[r2SCAN] GdAlNb2O6 (010) (C2/m): valence band maximum below the vacuum level = 3.58 eV
[r2SCAN] LaLu3Pd2 (110) (P4/mmm): work function = 3.19 eV
[r²SCAN+rVV10] Mg2SnTe4 (I-4): volume per atom = 34.6 Å³ per atom
[r2SCAN] Zr4Zn3 (P6/mmm) (remark: the magnetic order is undecided): maximum local magnetic moment = 0.18 μB, saturation magnetic polarisation Js = 0.00 T, magnitude of the spin polarisation P at the Fermi energy = 0.00 %, energy of the lowest non-ferromagnetic order relative to the ferromagnetic state = -6 meV per magnetic atom
[r2SCAN] CoPN2 (011) (Fdd2) (remark: may be polar): E_surf = 0.79 J m⁻²
[r2SCAN] Sc6WO12 (R-3) (remark: without LO-TO splitting): top zone-centre optical mode = 840 cm⁻¹
[r²SCAN+rVV10] InSb2 (P4/mmm): ΔEf = 0.05 eV atom⁻¹
[HSE06] Sr2RuC18H18Br6 (P-1): calculated E_gap = 2.98 eV
[r²SCAN+rVV10] Y6OsTe2 (P-62m): net spin moment = 0.00 μB per atom
[PBEsol] NaCa3Zr4N8 (R-3m): mass density = 4.96 g/cm³, energy relative to the most stable decomposition products = 73 meV per atom, electronic DOS g(EF) = 0.43 per eV per atom
[r2SCAN] MoAs2Te2 (0001) (P3m1): E_surf = 0.03 J m⁻²
[r²SCAN+rVV10] RbGaTe2 (C2/m): compression modulus = 15 GPa
[r²SCAN+rVV10] HgAl2Si3As4 (C2): mass density = 4.69 g/cm³, energy relative to the most stable decomposition products = 101 meV per atom, cohesive energy (E_coh) = 3.68 eV atom⁻¹
[r2SCAN] Mg6MnS8 (Fm-3m): net spin moment = 0.00 μB per atom
[AMSET without the carriers' screening of phonons (r²SCAN's bands fitted to HSE06's, with spin-orbit coupling)] trimagnesium diantimonide (Mg3Sb2) (I-42d), temperature: 900, bands: hse06, carriers: holes, doping: 19: Seebeck coefficient calculated with AMSET at 900 K and a hole concentration of 10¹⁹ cm⁻³ = 442 μV K⁻¹, AMSET-calculated p-type power factor maximized over carrier concentration at 900 K = 13.4 μW/(cm K²), p-type PF_max (AMSET, best axis, 900 K) = 13.6 μW/(cm K²), thermoelectric power factor (PF) anisotropy ratio, best/worst axis, with hole doping optimized for the best axis (AMSET, T = 900 K) = 1.0, maximum p-type thermoelectric figure of merit at 900 K (assumed κL) = 0.80
[G0W0@r²SCAN] Co2Al4O9 (C2/m): calculated minimum direct band gap (G0W0+SOC) = 3.33 eV, lowest direct bandgap relative to the fundamental bandgap (one-shot GW with spin-orbit interaction) = 0.06 eV
[r2SCAN] ZnAlON (I41md), (100) surface: valence band maximum below the vacuum level = 4.49 eV
[r²SCAN+U] calcium neptunate (CaNpO4) (C2/m): shear modulus G = 60 GPa, Young's modulus (Y) = 157 GPa
[r²SCAN+U] nickel(II) chromate (NiCrO4) (Cmcm): volume per atom = 11.6 Å³ per atom [experiment: volume 11.51 Å³/atom (diffraction)]
[vdW-DF3-opt2] RuTa4Te4 (Ibam): ΔEf = -0.27 eV atom⁻¹
[r2SCAN] Sr3Au2Al2O5 (I2_13): mass density = 6.12 g/cm³, energy relative to the most stable decomposition products = 85 meV per atom, cohesive energy (E_coh) = 5.36 eV atom⁻¹
[HSE06 with independent particles] Mg2AsI6Br (P-1), wavelength: 589: optical absorption coefficient at 589 nm (HSE06 bands) = 0 per μm, electronic dielectric constant ε∞ (HSE06, IPA) = 4.80, Abbe value based on the HSE06 electronic structure = 8.6
[r2SCAN] NaHgCdInTe4 (I-4): ΔEf = -0.54 eV atom⁻¹
[r2SCAN] Ca5Ir3O12 (P-62m): compression modulus = 135 GPa
[HSE06 with spin-orbit coupling where it matters, averaged at 300 K, over all directions] lead(II) perrhenate (PbRe2O8) (P-3m1): average effective mass of holes with the HSE06 hybrid functional = 2.50 m_e
[r2SCAN] CoNiPtSi6 (Imm2), (013) surface, no spin: E_surf = 1.20 J m⁻²
[a thermal average over PBEsol's bands (fitted to HSE06's, with spin-orbit coupling)] InAlSb2 (I-42d), carriers: electrons: conduction-band conductivity mass m*σ based on HSE06 band energies = 0.080 m_e
[DD-r²SCANH with spin-orbit coupling] Li2WSe4 (I-4): energy by which the lowest direct gap exceeds the band gap with the DD-r2SCANH functional = 0.42 eV
[r2SCAN] CaNiSn3 (I4mm): compression modulus = 67 GPa
[r2SCAN] kesterite AZTS: mass density = 4.77 g/cm³, energy relative to the most stable decomposition products = -12 meV per atom, cohesive energy (E_coh) = 3.28 eV atom⁻¹ [experiment: density 4.822 g/cm³ (pirquitasite, calculated from X-ray cell, X-ray diffraction)]
[r2SCAN] AlS (P-3m1): volume per atom = 22.9 Å³ per atom
[r2SCAN] Ti6B2C3O2 (R-3m): ΔEf = -1.62 eV atom⁻¹